Simulation summary

compound	symmetry	system	experiment	theory	remark	average volume per atom [Å³/atom]
trigonal MgHg3Zn2S6	P3m1	-2.25% axial strain in the [0001] direction	-	GGA-PBE	-	23.7
Al4PAs3	Amm2	-1.6% biaxial strain in the (001) plane	-	GFN1-xTB (tight binding)	-	21.2
GeZn2O3	Cm	-	-	SevenNet-0 (machine-learned potential)	-	13.3
antiperovskite Mn3PdN	Pm-3m	-	volume = 12.60 Å³/atom (diffraction)	SevenNet-l3i5 (machine-learned potential)	not the ground state	12.2
cubic ordered Sn0.125Si0.875	P-43m	under biaxial strain of +1% in the (001) plane	-	PET-OMAD-S (machine-learned potential)	-	21.8
orthorhombic Mg14SnSb	Amm2	under biaxial strain of -2.4% in the (001) plane	-	PET-OMat-S (machine-learned potential)	-	22.5
orthorhombic In4PAs2Sb	Pmm2	under biaxial strain of -1.2% in the (001) plane	-	GGA-PBEsol	-	28.7
orthorhombic Zn2SnO4	Pbam	under biaxial strain of +0.5% in the (001) plane	-	PET-OMAD-S (machine-learned potential)	-	11.6
cubic TiPtSi	F-43m	-1% axial strain in the [001] direction	-	GGA-PBE	-	17.0
quartz-type GaAsO4	-	under biaxial strain of -0.8% in the (10-10) plane	unstrained GaAsO4 (P3121): volume = 13.61 Å³/atom (173 K, diffraction)	PET-MAD-S 1.6 (machine-learned potential)	-	13.6
hexagonal GaBN2	P-62m	2 GPa	-	LDA	-	10.4
monoclinic MnRhSb6	C2/m	-	-	PET-OMat-S (machine-learned potential)	-	25.8